PbSi5 in P21/m was studied in r2SCAN-L (remark: doubtful: it includes the strain energy of another functional's geometry), where its formation energy per atom equals 0.22 eV atom⁻¹.
tetragonal Fe₄Pt₆CoNi in P4/mmm (1 + 1 superlattice) was studied in DFT-r2SCAN, where its ρ equals 15.29 g/cm³, its average distance from each atom to its closest neighbor equals 2.664 Å, its lattice constant a equals 2.715 Å, its cell parameter along the c axis equals 22.27 Å, its Ni–neighbour distance averaged over the 12 closest atoms equals 2.664 Å and its Co–neighbour distance averaged over the 12 closest atoms equals 2.678 Å.
rhombohedral ordered ScTe₀.₅S₀.₅ in R3m was studied in RPA@r2SCAN, where its formation energy per atom equals -1.70 eV atom⁻¹.
cubic Zr₄C in Pm3̄m was studied in BEEF-vdW, where its average DOS within approximately ±0.4 eV of the Fermi level equals 1.168 states/eV per atom.
orthorhombic CoPdGe₂ in Pmc2₁ (1 + 1 superlattice) was studied in PET-OMat-S (machine-learned potential), where its shear modulus (VRH average) equals 54.12 GPa, its isotropic Young's modulus in the Voigt–Reuss–Hill (VRH) scheme equals 143.5 GPa, its highest zone-center phonon frequency of the computed cell equals 271.9 cm⁻¹, its Hill-averaged Poisson ratio equals 0.326, its longitudinal sound velocity vl (polycrystalline) equals 4.906 km/s and its transverse sound velocity vt of the polycrystalline aggregate equals 2.494 km/s.
rhombohedral SrNi₃ in R3̄m was studied in PET-OMat-S (machine-learned potential), where its V/N equals 18.2 Å³ per atom.
tetragonal PdPtSi in P4/nmm was studied in DFT-r2SCAN, where its ρ equals 12.12 g/cm³, its average distance from each atom to its closest neighbor equals 2.343 Å, its lattice constant a equals 3.814 Å, its cell parameter along the c axis equals 6.206 Å and its Pt–neighbour distance averaged over the 8 closest atoms equals 2.579 Å.
Within BEEF-vdW, cubic Hf₄C in Pm3̄m is found to have a formation energy per atom of -0.26 eV atom⁻¹.
orthorhombic ordered Zr₀.₅Ti₀.₅O₂ in Pmma (2 + 2 superlattice) was studied in DFT-r2SCAN, where its calculated E_gap equals 2.46 eV. When Zr0.5Ti0.5O2 (alloy, Pbcn) is measured, the band gap is 3.65 eV (diffuse reflectance at room temperature).
Within LDA+U, tetragonal ordered Mg₀.₅Zn₀.₅SnSb₂ in I4̄ (1 + 1 superlattice) is found to have a calculated E_gap of 0.00 eV.
triclinic ordered Nb₂Se₁.₅S₁.₅ in P1̄ (2 + 2 superlattice) was studied in DFT-HSE06, where its calculated E_gap equals 0.00 eV.
Within AM05, tetragonal Co₂Ag in I4/mmm is found to have a net spin moment of 1.06 μ_B/atom.
MoAs2 in Cmc21 was studied in DFT-PBEsol, where its formation energy per atom equals -0.27 eV atom⁻¹.
monoclinic AgLaPdPtAl₂ in P2/c (2 + 2 superlattice) was studied in SevenNet-l3i5 (machine-learned potential), where its bulk modulus B equals 99 GPa.
Within DFT-r2SCAN, monoclinic Ba₄Cu₃Ag₃ in P2₁/m (2 + 2 superlattice) is found to have an average DOS within approximately ±0.4 eV of the Fermi level of 0.527 states/eV per atom.
Within DFT-r2SCAN, Au6CuPdIn2 in P3m1 (1 + 1 superlattice) is found to have an average DOS within approximately ±0.4 eV of the Fermi level of 0.339 states/eV per atom.
orthorhombic LaAuAlGa₂ in Imm2 was studied in DFT-PBEsol, where its formation energy per atom equals -0.71 eV atom⁻¹.
orthorhombic LaAuInGa₂ in Imm2 was studied in MACE-MPA-0 (machine-learned potential), where its bulk modulus B equals 71 GPa.
orthorhombic Pt₂B in Pnnm was studied in DFT-HSE06, where its calculated E_gap equals 0.00 eV.
Within DFT-HSE06, trigonal Zr₂CuAsP in P3m1 (4 + 4 superlattice) is found to have a formation energy per atom of -1.04 eV atom⁻¹.
Within PET-OMat-S (machine-learned potential), MoCoRhGa in P4/nmm (1 + 1 superlattice) is found to have a shear modulus (VRH average) of 51.73 GPa, an isotropic Young's modulus in the Voigt–Reuss–Hill (VRH) scheme of 143.1 GPa, a Hill-averaged Poisson ratio of 0.383, a longitudinal sound velocity vl (polycrystalline) of 5.212 km/s, a transverse sound velocity vt of the polycrystalline aggregate of 2.272 km/s and a Debye characteristic temperature from elastic data of 320.3 K.
A sheet of CaTlSCl (two layers, parallel, Tl over Cl) was studied in HSE12s (remark: doubtful), where its electron affinity χ equals 6.18 eV.
Within DFT-HSE06, orthorhombic BeCd₂SSe₂ in Imm2 is found to have a formation energy per atom of -0.75 eV atom⁻¹.
orthorhombic Ca₄AgAuN₂ in Amm2 (1 + 1 superlattice) was studied in SG4, where its formation energy per atom equals -0.65 eV atom⁻¹.